| crystal | symmetry | measured | theory | V/N [Å³ per atom] |
|---|---|---|---|---|
| hexagonal trisodium bismuthide | P6<sub>3</sub>/mmc | - | DFT (LDA) | 29.0 |
| dipalladium silicide | P-62m | volume = 13.94 Å³/atom (diffraction) | DFT-PBE | 14.4 |
| TiAlN<sub>2</sub> | P3m1 | - | DFT-PBEsol | 11.3 |
| Y<sub>3</sub>Hf | Imm2 | - | DFT-PBEsol | 28.0 |
| Sr<sub>3</sub>HfTaNbO<sub>9</sub> | Amm2 | - | DFT-r2SCAN | 13.4 |
| rock-salt SnS | Fm-3m | volume = 24.39 Å³/atom (diffraction) | DFT-PBEsol | 23.6 |
| ilmenite-type lithium metatantalate | R-3 | LiTaO3 (R3c): volume = 10.56 Å³/atom (diffraction) | MACE-MPA-0+D3(BJ) (machine-learned potential) | 11.2 |
| Na<sub>2</sub>Sr<sub>6</sub>BiSbO<sub>12</sub> | R-3 | - | SevenNet-0+D3(BJ) (machine-learned potential) | 15.0 |
| Nb4Ag3Al6Si3 | Pmm2 | - | DFT-PBEsol | 15.8 |
| Ge3SnSi2N8 | Pm | - | DFT-PBE | 12.7 |
| Pb<sub>3</sub>SeTe<sub>2</sub> | I4/mmm | - | DFT-PBEsol | 31.6 |
| Hf3Zr2S10 | C2/m | - | PBE+D3(BJ) | 21.6 |
| aluminium nitride | F-43m | AlN (P63mc): volume = 10.43 Å³/atom (diffraction) | DFT-PBE | 10.7 |
| Pb<sub>3</sub>C<sub>2</sub>Ge | C222<sub>1</sub> | - | DFT-PBE | 23.1 |
| TiPdGe | P-62m | volume = 15.52 Å³/atom (293 K, diffraction) | DFT-PBEsol | 15.2 |
| Y<sub>2</sub>Sc<sub>3</sub>N<sub>5</sub> | C2/m | - | DFT-PBEsol | 12.5 |
| NiCuAl<sub>2</sub> | P4/mmm | - | DFT (LDA) | 11.8 |
| Ti<sub>2</sub>ZnSi | Pmmm | - | AM05 | 14.3 |
| wurtzite aluminium arsenide | - | AlAs (F-43m): volume = 22.67 Å³/atom (diffraction) | PET-OMat-S+D3(BJ) (machine-learned potential) | 22.8 |
| HgZnTe2 | P3m1 | - | DFT-PBEsol | 31.2 |
| Ti<sub>3</sub>VO<sub>8</sub> | Cm | - | PET-OMat-S (machine-learned potential) | 12.2 |
| Fe3PtNi2 | C2/m | - | MACE-MPA-0 (machine-learned potential) | 12.3 |
| InAlNSb | R3m | - | PET-OMAD-S (machine-learned potential) | 21.4 |
| cubic gallium monoarsenide | - | volume = 22.59 Å³/atom (diffraction) | PET-MAD-S 1.6 (machine-learned potential) | 22.8 |
| BaCa<sub>3</sub>Zr<sub>4</sub>O<sub>12</sub> | P-42m | - | DFT-PBEsol | 13.4 |
| rutile titanium(IV) oxide | - | volume = 10.39 Å³/atom (diffraction) | DFT-PBE | 10.7 |
| WSnSe<sub>4</sub> | Imma | - | PET-OMAD-S (machine-learned potential) | 25.1 |
| Cs<sub>2</sub>BrI | P4/mmm | - | DFT-PBEsol | 42.1 |
| LaNi2Ge2 | I4/mmm | - | DFT-PBEsol | 16.9 |
| BaIr<sub>2</sub>P<sub>2</sub> | I4/mmm | volume = 19.58 Å³/atom (diffraction) | DFT-PBEsol | 19.4 |
| Mn<sub>2</sub>FeNi | P4mm | - | PET-OMat-S (machine-learned potential) | 11.1 |
| TiSSe | P3m1 | - | PBE+D3(BJ) | 19.3 |